Calculated properties

[r²SCAN] orthorhombic Fe2B7 in Pbam, No. 55: bulk elastic modulus = 267 GPa
[r²SCAN] trigonal Ni3Mo8N12 in P-31m, No. 162: bulk elastic modulus = 299 GPa
[r²SCAN] triclinic La2CeTh4O13 in P1, No. 1: bulk elastic modulus = 166 GPa
[r2SCAN+U+rVV10] tetragonal Cs3MoF8 in I-42m, No. 121: bulk elastic modulus = 36 GPa
[r2SCAN+U] monoclinic FeV(BO3)2 in P2_1/c, No. 14: bulk elastic modulus = 200 GPa
[r²SCAN] Mg2Sb2O7 in Fd-3m: bulk elastic modulus = 166 GPa
[r²SCAN] LuTh3Cr8Al6C6 in Cm: bulk elastic modulus = 123 GPa
[r2SCAN+rVV10] trigonal BiCuSe2 in P3m1, No. 156: bulk elastic modulus = 68 GPa
[r2SCAN+rVV10] TiMoCo2Ge2 in I-42d: bulk elastic modulus = 196 GPa
[r²SCAN] tetragonal LiPd2Al in I4/mmm, No. 139: bulk elastic modulus = 133 GPa
[r²SCAN] monoclinic Hf3ZrCrFeAl6 in Pm, No. 6: bulk elastic modulus = 125 GPa
[r²SCAN] monoclinic Hg2ZnO2 in C2, No. 5: bulk elastic modulus = 70 GPa
[r²SCAN] triclinic Cs5CBr4 in P-1, No. 2: bulk elastic modulus = 13 GPa
[r²SCAN] cubic Mn2P in Fm-3m, No. 225: bulk elastic modulus = 69 GPa
[r²SCAN] Be2AlO2N in R3m: bulk elastic modulus = 235 GPa
[GGA-PBEsol] cubic Fe3Co4In in Im-3m, No. 229: bulk elastic modulus = 195 GPa
[r²SCAN] hexagonal Fe3Ni17Ge4 in P-62m, No. 189: bulk elastic modulus = 203 GPa
[r2SCAN+rVV10] monoclinic CuSe in P2_1/c, No. 14: bulk elastic modulus = 57 GPa
[r²SCAN] monoclinic Ca2C3 in C2/m, No. 12: bulk elastic modulus = 85 GPa; vs experiment: bulk modulus 84 GPa (monoclinic C2/m, synchrotron powder XRD on decompression)
[r2SCAN+rVV10] PO2 in R3m: bulk elastic modulus = 54 GPa
[r2SCAN+rVV10] wurtzite-derived Mg2SbN3: bulk elastic modulus = 127 GPa
[r2SCAN+U] tetragonal SrV4O9 in P4/n, No. 85: bulk elastic modulus = 55 GPa
[GGA-PBEsol] orthorhombic Fe4N in Cmce, No. 64: bulk elastic modulus = 188 GPa; vs experiment: Fe4N (cubic, Pm-3m): bulk modulus 144.4 GPa (powder, 300 K, synchrotron XRD in diamond anvil cell)
[r²SCAN] V6WO12 in R-3: bulk elastic modulus = 205 GPa